Experimentally, AlN (F-43m) has a highest zone-centre phonon of 646 cm⁻¹ (film, infrared spectroscopic ellipsometry). PBE gives wurtzite AlN (P63mc) (under an applied pressure of 6 GPa) (remark: without LO-TO splitting) a highest-frequency Γ mode without LO–TO splitting of 731 1/cm.
Experimentally, Ir (Fm-3m) has a volume of 14.15 Å³/atom (diffraction). GFN1-xTB (tight binding) predicts that fcc Ir has a volume of 15.2 Å³/atom.
r²SCAN gives an atomically thin sheet of Ga2TeSe (+4.5% uniaxial strain along the shortest lattice vector, other dimensions fixed) a computed Eg of 1.53 eV.
SevenNet-l3i5 (machine-learned potential) predicts that LiGaSe2 (Ima2) has a formation energy of -0.85 eV/atom.
r²SCAN gives CuFeTaO4 (P4322) a net magnetic moment μ of 0.57 μB/atom.
In experiments on ZrSiO4 (I41/amd), the volume is 10.90 Å³/atom (diffraction). PBE+U predicts that ZrSiO4 (C2) has a volume of 22.5 Å³/atom.
MACE-MPA-0 (machine-learned potential) predicts that ScLuAl2O6 (P-3m1) has an elastic stiffness constant C44 of 141.8 GPa.
r2SCAN+D3(BJ) gives WZrS3Se (P3m1) (+1.2% (0001) biaxial strain) (remark: doubtful) a near-Fermi-level density of states (DOS, window half-width ≈ 0.2 eV) of 0.209 states/eV per atom.
PBEsol gives ZrPtSi (Pnma) (+1.5% (001) biaxial strain) an elastic strain energy of 7.851 meV per atom and a direction-averaged in-plane stress σip (positive for tension) of 5.127 GPa.
LDA gives YAl2GaO6 (R3) (remark: doubtful: it includes the strain energy of another functional's geometry) a formation energy of -3.17 eV/atom.
r²SCAN gives HfSnO4 (P-4m2) (under an applied pressure of 3 GPa) a reciprocal of the direction-averaged inverse hole effective mass of 1.645 m₀.
PBE0@PBE predicts that HfZrO4 (P21/m) has a computed direct gap Eg,dir of 7.056 eV.
When unstrained SrTiO3 (Pm-3m) is measured, the electronic permittivity is 6.1 (from refractive index squared). PBE predicts that cubic SrTiO3 (Pm-3m) (under biaxial strain of +3% in the (001) plane, other dimensions fixed) has a mean high-frequency relative permittivity of 6.355.
PBEsol predicts that ThZn2 (P6/mmm) has an elastic stiffness constant C33 of 87.92 GPa, an elastic stiffness constant C44 of 42.46 GPa, a ν (Hill average) of 0.298, a longitudinal sound velocity vl (polycrystalline) of 3.771 km s⁻¹, a transverse elastic wave velocity in the polycrystal of 2.021 km s⁻¹ and an elastic Debye temperature θD of 245.1 K.
vdW-DF2 predicts that In3AlN3As (Pm) (at the lattice parameters of In3AlN3P) has a near-Fermi-level density of states (DOS, window half-width ≈ 0.2 eV) of 0.098 states/eV per atom.
HSE06@PBE gives MgGeSn4O6 (P4mm) (under an applied pressure of 1.5 GPa) a computed direct gap Eg,dir of 1.602 eV.
LDA predicts that MoAlGe (P3212) (+1.2% (0001) biaxial strain) has a near-Fermi-level density of states (DOS, window half-width ≈ 0.2 eV) of 0.581 states/eV per atom.
PET-OMat-S (machine-learned potential) predicts that Sc2InAl3N6 (Cm) (-4.5% (001) biaxial strain) has an elastic strain energy of 48.43 meV per atom and a direction-averaged in-plane stress σip (positive for tension) of -15.02 GPa.
vdW-DF predicts that Hf2ZrS5Te (P3m1) (under biaxial strain of +2.4% in the (0001) plane, other dimensions fixed) has a computed Eg of 0.00 eV.
As measured, unstrained Tl3AsSe3 (R3m) has a volume of 28.50 Å³/atom (diffraction). WC predicts that Tl3AsSe3 (R3m) (-2% (10-10) biaxial strain) has a volume of 28.0 Å³/atom.
MS2 gives Pt2GaSb (Pmn21) (remark: doubtful: it includes the strain energy of another functional's geometry) a formation energy of -0.55 eV/atom.
PBE gives TaNbN2 (Pmm2) (under an applied pressure of 6 GPa) a near-Fermi-level density of states (DOS, window half-width ≈ 0.2 eV) of 0.065 states/eV per atom.
PBEsol predicts that Si2GeSn (P-4m2) ([001] axis strained uniaxially by -2%) has an elastic strain energy of 2.625 meV per atom and a longitudinal stress in uniaxial tension (+) or compression (−) of -1.668 GPa.
PET-OMat-S (machine-learned potential) predicts that Ta6NiZn (Pm-3) (remark: without LO-TO splitting) has a highest-frequency Γ mode without LO–TO splitting of 246 1/cm.
PBEsol predicts that SrYCo4C4 (F222) has a computed Eg of 0.00 eV.
PBE gives TaNb2 (Fmmm) a volume of 18.2 Å³/atom.
PBE predicts that SnGe2Si5 (R3m) (remark: doubtful: the gap is so narrow that the bands may be crossed or inverted) has a computed direct gap Eg,dir of 0.264 eV.
r²SCAN gives LuGe2 (Cmmm) (-1% biaxial strain in the (100) plane) a cell length a of 3.898 angstrom, a unit-cell parameter b of 15.59 angstrom, a c-axis lattice parameter of 3.904 angstrom, a mass per unit volume of 8.967 g cm⁻³, an average nearest-neighbor distance ⟨dNN⟩ of 2.728 angstrom and a shortest Ge–neighbor distance in the first coordination shell of 2.526 angstrom.
HSE06 predicts that ZrSi2O6 (C2) has a computed direct gap Eg,dir of 7.171 eV.
PBEsol predicts that TaNbC2 (R-3m) has a volume of 10.9 Å³/atom.
PBEsol gives Ga3AlO6 (Cm) a shortest Al–neighbor distance in the first coordination shell of 1.870 angstrom and a maximum first-shell bond length around aluminum of 2.021 angstrom.
LDA gives WMoN2 (Pmm2) (-1% (010) biaxial strain) a cell length a of 2.801 angstrom, a unit-cell parameter b of 2.852 angstrom, a c-axis lattice parameter of 4.860 angstrom, a mass per unit volume of 13.16 g cm⁻³, an average nearest-neighbor distance ⟨dNN⟩ of 2.145 angstrom and a shortest N–neighbor distance in the first coordination shell of 2.133 angstrom.